Calculations on Cu₂GeO₃ in No. 9 with SevenNet-l3i5 (machine-learned potential) (remark: doubtful: it relaxed to a cell whose proportions differ from the given one's by over 8%) yield a K0 of 79 GPa.
Calculations on Ga₆C₃N₂ in No. 166 with DFT (PBEsol) yield a K0 of 154 GPa.
With DFT (PBEsol), we obtain for MnFe₄Co₂Pd in No. 139 a K0 of 201 GPa.
Calculations on TaMoNiAl in No. 216 with EAM (force field) yield a K0 of 119 GPa.
Calculations on CaTiCl₆ in No. 148 with SevenNet-l3i5 (machine-learned potential) yield a K0 of 13 GPa.
With rev-vdW-DF2, we obtain for CaSnCl₄ in No. 12 (constrained to the CaSnBr₄ lattice) a K0 of 4 GPa.
Calculations on InPS in No. 12 with rev-vdW-DF2 yield a K0 of 21 GPa.
Calculations on lime (CaO) with DFT (PBEsol) yield a K0 of 116 GPa. Measurements on CaO (Fm-3m) find a bulk modulus of 111 GPa (halite, static compression).
With hybrid DFT (HSE06), we obtain for CoAu₇ in No. 225 (remark: not the ground state) a K0 of 145 GPa.
Calculations on MgHg₂S₂Se in No. 107 with PET-OMAD-S (machine-learned potential) yield a K0 of 67 GPa.
With rev-vdW-DF2, we obtain for LaPtPb₂Si in No. 107 a K0 of 68 GPa.
Calculations on CoSnF6 in R-3 with DFT (r2SCAN) yield a K0 of 29 GPa.
With DFT (PBEsol), we obtain for HfW₂ in No. 194 a K0 of 234 GPa.
With PET-OMat-S (machine-learned potential), we obtain for Sc₂TaCo in No. 44 a K0 of 92 GPa.
Calculations on In₂S₃ in No. 11 with DFT (PBEsol) yield a K0 of 38 GPa. Experiment gives In2S3 (I41/amd) a bulk modulus of 63 GPa (powder, high-pressure X-ray diffraction).
Calculations on HfSnPt₂S₈ in No. 15 with PET-OMAD-S+D3(BJ) (machine-learned potential) yield a K0 of 48 GPa.